When monoclinic CoPt3Ni4Si8 (Cm) (-1.5% [001] uniaxial strain) is calculated with r2SCAN+rVV10, the calculated band gap is 0.00 eV.
We ran PBEsol0 on rhombohedral Sc3GaO6 (R3) (ε_biax = +1.5% in the (11-20) plane) and found that its calculated band gap is 6.71 eV.
We ran LDA (VWN) on orthorhombic NbNi3 (Pmmn) (ε_biax = +1.2% in the (010) plane) and found that its calculated band gap is 0.00 eV.
When Zr2S3Se (P-3m1) (on the lattice of Mo2S3Se) is calculated with optB88-vdW, the calculated band gap is 0.00 eV.
When CdTe (F-43m) is measured, the band gap is 1.45 eV (bulk). When zinc-blende CdTe (F-43m) is calculated with DFT-HSE06, the calculated band gap is 1.54 eV.
When CsPbBr1.5Cl1.5 (alloy, Pnma) at ambient pressure is measured, the band gap is 2.72 eV. When tetragonal Cs2Pb2Cl3Br3 (P-4m2) (pressurized to 2 GPa) is calculated with DFT-HSE06, the calculated band gap is 1.98 eV.
When tetragonal RbVO2 (P4/mmm) is calculated with DFT-PBE, the calculated band gap is 0.00 eV.
When ScAlO3 (R3c) (+3% biaxial strain in the (0001) plane) is calculated with HSEsol, the calculated band gap is 6.23 eV.
When Li8HfO6 (R-3) (+2% biaxial strain in the (0001) plane) is calculated with GLLB-SC, the calculated band gap is 8.69 eV.
When orthorhombic Ba2TiSnO6 (Pmm2) (+1.6% [001] uniaxial strain, lateral dimensions fixed) is calculated with DFT-PBEsol, the calculated band gap is 1.88 eV.
We ran PBEsol+U on rutile chromium(IV) oxide (P4_2/mnm) (+1% [001] uniaxial strain) and found that its calculated band gap is 0.00 eV.
When hexagonal ordered InSe0.5S0.5 (P6_3mc) (pressurized to 4 GPa) is calculated with GW (G0W0@PBE), the calculated band gap is 1.46 eV.
We ran PBE0 on AlSc2N3 (I4/mmm) and found that its calculated band gap is 2.08 eV.
When HfSe2 (P-3m1) is measured, the band gap is 1.1 eV. When CdI2-type hafnium(IV) selenide is calculated with DFT-HSE06, the calculated band gap is 0.91 eV.
When RbRu4O8 (I4/m) (+3.6% biaxial strain in the (001) plane, other dimensions held) is calculated with DFT-PBEsol, the calculated band gap is 0.00 eV.
We ran DFT-r2SCAN on tetragonal Cu3Bi3Sn2 (P4mm) and found that its calculated band gap is 0.00 eV.
We ran RPBE on SnSiO4 (Cmmm) and found that its calculated band gap is 1.21 eV.
When tetragonal sodium lanthanum titanate (NaLaTi2O6) (I-42m) is calculated with DFT-r2SCAN, the calculated band gap is 2.50 eV.
In the lab, unstrained GaN (P63mc) shows a band gap of 3.4 eV (bulk). When wurtzite GaN (P63mc) (+1.5% shear strain between [1-100] and [0001]) is calculated with HSE06@PBE, the calculated band gap is 3.18 eV.
When Mg0.5Zn0.5O (alloy) is measured, the band gap is 4.5 eV (film). We ran DFT-HSE06 on orthorhombic ordered Mg0.5Zn0.5O (Pmn2_1) and found that its calculated band gap is 3.45 eV.
We ran vdW-DF-cx on tetragonal Sr2HfZrO6 (P4/mmm) and found that its calculated band gap is 3.40 eV.
We ran AM05 on B2 VFe and found that its calculated band gap is 0.00 eV.
When an atomically thin sheet of Ga6Te3Se2S (ε = +6% along the shortest lattice translation, zero transverse strain) is calculated with PBE0, the calculated band gap is 2.22 eV.
Measurements on unstrained SiC (3C, zincblende, F-43m) find a band gap of 2.4 eV (298 K). When 3C-SiC (F-43m) (-0.5% uniaxial strain along [001]) is calculated with GW (G0W0@LDA), the calculated band gap is 2.19 eV.
When rhombohedral HgCdSTe (R3m) (pressurized to 0.5 GPa) is calculated with RPBE, the calculated band gap is 0.00 eV.
As measured, GaP (F-43m) has a band gap of 2.24 eV (p-type). We ran GW (G0W0@PBE) on rhombohedral gallium monophosphide (GaP) (R-3m) and found that its calculated band gap is 1.29 eV.
As measured, unstrained CoB (Pnma) has a band gap of 0 eV (a metal, no gap). We ran DFT (LDA) on CoB (Pnma) (+1.6% biaxial strain in the (001) plane) and found that its calculated band gap is 0.00 eV.
When tetragonal Sr2ZrPbO6 (P4/mmm) is calculated with r2SCAN+rVV10, the calculated band gap is 1.27 eV.
When tetragonal InGa2ScN4 (P-42m) (+1% [100] uniaxial strain) is calculated with GLLB-SC, the calculated band gap is 3.11 eV.
When an atomically thin sheet of moly disulfide (MoS2) (uniaxial ε = -1% along the shortest lattice translation) is calculated with DFT-PBE, the calculated band gap is 1.72 eV.
When trigonal ordered Sc0.5Al0.5N (P3m1) is calculated with optB86b-vdW, the calculated band gap is 3.20 eV.
We ran DFT-PBE on Sn2LaTaO6 (C2/m) and found that its calculated band gap is 1.66 eV.